In2Si2O7 (C2/m) by DFT-LDA → shortest In–X distance (X in the first shell) 2.097 Å, longest In–X distance (X = first-shell neighbor) 2.212 Å
Ta2PdS6, 2D sheet, +0.5% in-plane biaxial strain by DFT (PBE) → work function 5.59 eV
In2GaAlO6 (Cm), -2% (001) biaxial strain by PBE0@PBE → calculated smallest valence-to-conduction band gap at the same k-point 3.901 eV
anatase-type SnO2 (I41/amd), on the lattice of ZrO2 by PBE0 → calculated smallest valence-to-conduction band gap at the same k-point 4.200 eV; vs measured: unstrained SnO2 (P42/mnm): band gap = 3.6 eV (300 K, optical)
In3AlN4 (P3m1) by DFT-LDA (remark: doubtful: the gap is so narrow that the bands may be inverted) → directional harmonic mean hole mass ⟨1/mh*⟩⁻¹ 0.121 m₀
Bi2Se (P-3m1), -1.2% (10-10) biaxial strain by DFT (PBEsol) → atomic volume 29.7 Å³ per atom
AuCuSn2 (P3m1), -1.2% (0001) biaxial strain by DFT (PBEsol) → DOS within ~0.4 eV of EF 0.326 states/eV per atom, E_strained − E_unstrained 3.647 meV/atom, average in-plane stress (tensile positive) -2.147 GPa
CsHgFeF6 (Imma) by PBE+U → magnetization M 0.00 Bohr magnetons per atom
Hf3Nb3C4 (P3m1) by DFT-LDA (remark: doubtful: it includes the strain energy of another functional's geometry) → enthalpy of formation -0.61 eV per atom
Mo4Nb2N3 (C2/m) by DFT (PBE) → mean distance between the molybdenum site and the 3 closest atoms 2.113 Å
PdPtSTe (Pmm2) by DFT (PBEsol) → mean carrier speed at the Fermi energy 3.167 10⁵ m/s
Pb3GeSSe2Te, sheet, +0.75% uniaxial strain along a shortest lattice vector by DFT (PBE) → directional harmonic mean hole mass ⟨1/mh*⟩⁻¹ 0.264 m₀, E_strained − E_unstrained 0.247 meV/atom, 2D uniaxial stress σ (positive in tension) 0.238 N/m
HfSiO4 (P-421m) by HSE06 hybrid DFT → calculated energy gap 4.87 eV; vs measured: HfSiO4 (amorphous): band gap = 6.0 eV
ErZnPb (F-43m), -1.5% biaxial strain in the (001) plane by DFT (PBEsol) (remark: not the ground state) → DOS within ~0.2 eV of EF 2.311 states/eV per atom, mean carrier speed at the Fermi energy 0.797 10⁵ m/s, spin polarization P close to the Fermi level -89.76 %, maximum spin magnetic moment on a single atom 2.345 μB, E_strained − E_unstrained 3.846 meV/atom, average in-plane stress (tensile positive) -1.713 GPa
MgZn3O4 (P3m1), under uniaxial strain of +4.5% in the [0001] direction, other dimensions fixed by r2SCAN meta-GGA → calculated energy gap 1.55 eV; vs measured: MgZn3O4 (alloy, P63mc): band gap = 3.83 eV (film, optical absorption)
SnSiC2 (R3m), +1.6% biaxial strain in the (0001) plane by DFT (PBEsol) (remark: without LO-TO splitting) → highest optical phonon frequency at Γ 794 cm⁻¹